| formula | symmetry | theory | remark | computed electronic band gap [eV] | lab value |
|---|---|---|---|---|---|
| Ti6RuSb2 | P-62m | r²SCAN | - | 0.0 | - |
| Zr<sub>2</sub>O(PO<sub>4</sub>)<sub>2</sub> (dizirconium oxide phosphate) | Cmce | GW (G0W0@r2SCAN) | - | 7.1 | - |
| TaNb2Mn | I4/mmm | r²SCAN | - | 0.0 | - |
| ordered K<sub>0.4</sub>Li<sub>0.6</sub>F | Amm2 | HSE06 | - | 8.6 | - |
| Ge2 In1 Li1 O6 | C2/c | HSE06 | - | 4.4 | - |
| AgHg2RhF8 | P2/m | r2SCAN+rVV10 | - | 0.6 | - |
| Cl5 Cu1 | P2/m | HSE06 | - | 0.0 | - |
| Li<sub>2</sub>O<sub>2</sub> (dilithium peroxide) | P4<sub>2</sub>/mnm | HSE06 | - | 5.4 | Li2O2 (P63/mmc): optical gap 3.0 eV (powder, 295 K, UV/Vis diffuse reflectance) |
| LaIBr | Cmcm | HSE06 | - | 0.0 | - |
| C<sub>2</sub>H<sub>9</sub>Ag<sub>2</sub>N<sub>2</sub>S<sub>3</sub>Sb | Pc | HSE06 | - | 3.1 | - |
| C<sub>4</sub>H<sub>16</sub>Cl<sub>4</sub>CuN<sub>6</sub> | C2/c | HSE06 | - | 2.9 | - |
| Ca3GdSb3 | Cc | HSE06 | - | 0.9 | - |
| Cu6 Sb2 Sr1 | P4/mmm | r²SCAN | - | 0.0 | - |
| Al5 Ir1 Mg1 | P4/mmm | r²SCAN | - | 0.0 | - |
| Ga2 Mg1 Se3 Te1 | P1 | HSE06 | - | 2.6 | - |
| Ni2 Sn1 | P6<sub>3</sub>/mmc | HSE06 | - | 0.0 | - |
| F1 La1 S2 Sr1 | P4/nmm | HSE06 | - | 1.1 | - |
| CaZn3 | Pnma | r²SCAN | - | 0.0 | - |
| CuPdS2 | Pmna | HSE06 | - | 0.0 | - |
| Co1 O6 Sn1 Sr2 | P4/mmm | HSE06 | - | 0.0 | - |
| Fr2PdSe2 | Immm | HSE06 | - | 1.8 | - |
| Ni8 Ru1 S8 | Fm-3m | HSE06 | - | 0.0 | - |
| Si (elemental silicon) | Imma | HSE06 | - | 1.4 | Si (cubic, Fd-3m): band gap 1.12 eV (298 K) |
| LaCo2Ga2 | Fmmm | r²SCAN | - | 0.0 | - |
| B1 Co4 P3 | Pm | r²SCAN | - | 0.0 | - |
| Na3HoI6 | C2 | HSE06 | 4f levels left out | 4.3 | - |
| Nb1 W5 | Cmmm | r²SCAN | - | 0.0 | - |
| Sc3HfAs4 | Cmmm | r²SCAN | - | 0.0 | - |
| Al4 Ba1 Pd1 | Cmcm | r²SCAN | - | 0.0 | - |
| Hf2NiRuSb2 | I-42d | HSE06 | - | 0.8 | - |
| C<sub>12</sub>H<sub>21</sub>NO<sub>3</sub>S | P2<sub>1</sub> | HSE06 | - | 6.2 | - |
| Bi4 Br2 O9 Te2 | P4mm | HSE06 | - | 3.0 | - |